At the GFN1-xTB (tight binding) level, trigonal Ge5Si3 (P3m1) (-1.6% uniaxial deformation along [11-20]) shows a lowest optical phonon frequency at Γ (imaginary shown as negative) of 46.82 1/cm.
According to PBE, orthorhombic MgCuAl2 (Cmcm) has a distance from Al to its farthest first-shell neighbor of 3.125 angstrom.
According to PBEsol, orthorhombic Ru3Ni (Pmmm) (+1% (001) biaxial strain) has a mean atomic volume of 12.9 Å³ per atom.
According to PBEsol, trigonal Sn3C2Ge (P3m1) (12 GPa) has a unit cell dimension a of 3.383 angstrom, a cell length c of 20.86 angstrom, a calculated density of 7.274 g/cm³, a mean NN distance of 2.241 angstrom, a shortest Sn–neighbor distance in the first coordination shell of 2.093 angstrom and a distance from Sn to its farthest first-shell neighbor of 3.383 angstrom.
At the rVV10 level, NbPtSe4 (P2/m) shows a D(E) averaged from about 0.2 eV below to about 0.2 eV above EF of 0.623 states/eV per atom.
At the r2SCAN level, monoclinic TiSiN2O (Cc) (-1.2% (010) biaxial strain) shows a mean atomic volume of 13.9 Å³ per atom.
According to PBE, LiFeS2 (P-3m1) has a magnetic moment per atom of 0.25 μB/atom.
According to WC, tetragonal YGaAl2N4 (P-42m) (+1% uniaxial deformation along [001]) has an average electron effective mass of 0.23 m₀.
According to PBEsol, Ta2W2MoN5 (P3m1) has a unit cell dimension a of 2.885 angstrom, a cell length c of 14.27 angstrom, a calculated density of 14.45 g/cm³, a mean NN distance of 2.180 angstrom, a shortest W–neighbor distance in the first coordination shell of 2.154 angstrom and a distance from W to its farthest first-shell neighbor of 2.197 angstrom.
According to rSCAN, monoclinic MnFe2 (C2/m) (remark: doubtful) has a D(E) averaged from about 0.4 eV below to about 0.4 eV above EF of 0.858 states/eV per atom and a maximum site-projected spin moment of 2.258 μB.
According to r²SCAN+D4, Cd5Hg2SeTe6 (Imm2) (+3% biaxial strain in the (001) plane) has a calculated energy gap of 0.45 eV.
According to PBEsol, trigonal NiCu2Al6 (P-3m1) has a mean atomic volume of 15.5 Å³ per atom.
According to revPBE, B2 ScAg (Pm-3m) has a mean atomic volume of 20.9 Å³ per atom. In experiments on ScAg (Pm-3m), the volume is 19.86 Å³/atom (diffraction).
At the PBEsol level, D022 TaNi3 shows a calculated density of 12.46 g/cm³, a mean NN distance of 2.536 angstrom, a unit cell dimension a of 3.586 angstrom, a cell length c of 7.402 angstrom and a mean bond length between the Ni site and its 12 nearest neighbours of 2.563 angstrom. Experiment gives TaNi3 (I4/mmm) a = 3.627, c = 7.455 Å (D022).
According to PW91, NbBi (I41md) (+1.6% biaxial strain in the (001) plane, other dimensions held) has a strain energy per atom of 9.619 meV per atom and an average in-plane normal stress (+ tensile, − compressive) of 4.067 GPa.
At the PBE level, rhombohedral Ga4Al3P7 (R3m) (-1% (0001) biaxial strain) shows a calculated energy gap of 1.48 eV.